First-principles data

PW91 predicts that rhombohedral Ge5S2Se2Te in R-3m (remark: doubtful: it includes the strain energy of another functional's geometry) has a formation energy per atom of -0.24 eV/atom.
r2SCAN+rVV10 gives trigonal InAlYN3 in P3m1 a formation energy per atom of -1.00 eV/atom.
PBEsol+D3(BJ) gives tetragonal Cu2SrP2O6 in I4/mcm (remark: doubtful: it includes the strain energy of another functional's geometry) a formation energy per atom of -1.34 eV/atom.
SCAN gives WCo in P-6m2 a formation energy per atom of 0.36 eV/atom.
PBE gives monoclinic Ti2ZrHfS8 in C2/m a formation energy per atom of -1.40 eV/atom.
LDA gives monoclinic AlGaIn4As6 in Cm a formation energy per atom of -0.28 eV/atom.
PBEsol gives D023 Al3Zr in I4/mmm (remark: doubtful: it includes the strain energy of another functional's geometry) a formation energy per atom of -0.51 eV/atom. In the lab, it shows a formation enthalpy of -206.4 kJ/mol (D023 tetragonal (tI16), 298 K, solution calorimetry in liquid Al).
r²SCAN predicts that monoclinic Sn2AuCu3Ag2 in Pm (remark: doubtful: it includes the strain energy of another functional's geometry) has a formation energy per atom of 0.07 eV/atom.
r2SCAN+rVV10 gives MgGa2H8 in P-3m1 (remark: doubtful: it includes the strain energy of another functional's geometry) a formation energy per atom of -0.01 eV/atom.
MACE-MPA-0 (machine-learned potential) gives wurtzite CdO a formation energy per atom of -1.14 eV/atom. Experimentally, CdO (Fm-3m) has a formation enthalpy of -258.4 kJ/mol (298 K, Kubaschewski thermochemical tables).
PBEsol gives Ge7C in P-43m a formation energy per atom of 0.30 eV/atom.
rSCAN predicts that rhombohedral ScAgF4 in R-3m has a formation energy per atom of -3.19 eV/atom.